{"compound": "NaBiTi2O6 (sodium bismuth titanate)", "space_group": "R3, no. 146", "method": "HSE03+SOC", "theoretical Eg (direct) [eV]": 3.804, "measured": "Bi0.5Na0.5TiO3 (rhombohedral perovskite, R3c): band gap = 3.07 eV (powder, UV-vis absorption)"}
{"compound": "CoAu5", "space_group": "Cmmm, no. 65", "method": "vdW-DF2", "remark": "not the ground state", "density of electronic states g(E) within roughly 0.2 eV on either side of the Fermi level [states/eV per atom]": 0.428, "DOS spin polarization near EF [%]": -27.13, "maximum atom-resolved spin moment [μB]": 1.886}
{"compound": "Fe5Li", "space_group": "P4/mmm, no. 123", "method": "PET-OMat-S (machine-learned potential)", "volume [Å^3/atom]": 12.1}
{"compound": "Cd2SnGeP4", "space_group": "I-4", "system": "+2.4% biaxial strain in the (100) plane", "method": "DD-RSH-CAM+SOC", "theoretical band gap Eg [eV]": 1.13}
{"compound": "K3Ta2BiO9", "space_group": "P-3m1, no. 164", "system": "+1.5% biaxial strain in the (0001) plane", "method": "MACE-MPA-0 (machine-learned potential)", "remark": "without LO-TO splitting", "highest phonon wavenumber at q = 0 (without LO–TO splitting) [cm^-1]": 785}
{"compound": "LaTiAs2", "space_group": "R-3m, no. 166", "method": "DFT-HSE06", "volume [Å^3/atom]": 22.3}
{"compound": "Ta2Mo2CN", "space_group": "Pm", "method": "DFT-PBEsol", "E_form [eV/atom]": -0.52}
{"compound": "VNb2TaC4", "space_group": "Pmmm", "method": "DFT-PBEsol", "remark": "without LO-TO splitting", "highest phonon wavenumber at q = 0 (without LO–TO splitting) [cm^-1]": 700}